Computed values

| Compound | Space group | Case | Theory | Result | experimental value |
|---|---|---|---|---|---|
| CdSnGe2O7 | C2 | - | GGA-PBEsol | theoretical Eg 1.8 eV | - |
| YSc2InN4 | P4mm | -1.5% biaxial strain in the (001) plane | GGA-PBEsol | average volume per atom 12 Å³/atom | - |
| cobalt nickel silicide Co2Ni3Si10 | C2/m | biaxially strained by +1% in the (001) plane | GGA-PBE | lattice parameter a 12.76 angstrom; lattice constant b 3.846 angstrom; lattice constant c 9.332 angstrom; volumetric mass density 4.828 g/cm3; average nearest-neighbor distance ⟨dNN⟩ 2.323 angstrom; minimum first-shell distance around Ni 2.335 angstrom | - |
| SnGa8GeO16 | P-1 | biaxially strained by -2% in the (010) plane | PBEsol+D3 | theoretical minimum direct band gap 2.327 eV | - |
| bismuth bromide BiBr3 | P6_322 | biaxially strained by -4.5% in the (0001) plane | HSE06@PBE | theoretical Eg 2.4 eV | - |
| titanium tantalum carbide TiTaC2 | P2/m | -0.75% [001] uniaxial strain | r²SCAN | largest Ti–ligand distance in the first coordination shell 2.222 angstrom; mean ε_trans 0.171 % | - |
| Li2GeMoSe6 | R-3 | - | PET-MAD-S 1.6 (machine-learned potential) | average volume per atom 20 Å³/atom | - |
| Nb2CSi | Pmmn | - | GGA-PBE | lattice parameter a 3.120 angstrom; lattice constant b 4.780 angstrom; lattice constant c 7.638 angstrom; volumetric mass density 6.587 g/cm3; average nearest-neighbor distance ⟨dNN⟩ 2.249 angstrom; minimum first-shell distance around Nb 2.121 angstrom | - |
| Ca2SSe | P-6m2 | - | LDA | theoretical Eg 2.6 eV | - |
| akimotoite (MgSiO3) | R-3 | +1.5% biaxial strain in the (0001) plane | GGA-PBE | theoretical minimum direct band gap 5.769 eV | unstrained MgSiO3 (enstatite, Pbca): band gap = 8.8 eV (300 K, normal-incidence specular reflectance) |
| Te2SO9 | Cmmm | at a pressure of 8 GPa | r²SCAN | theoretical Eg 0.0 eV | - |
| Co | Fm-3m | - | GGA-PBE | c12 172.2 GPa; c44 144.3 GPa; maximum local spin moment 1.670 μ_B | C12 = 160 GPa (298 K), C44 = 92 GPa (298 K); Co (cubic close-packed (fcc), nanocrystalline, Fm-3m): ordered moment = 1.8 μB (film, 21.6 nm, for Co, 300 K, SQUID magnetometry) |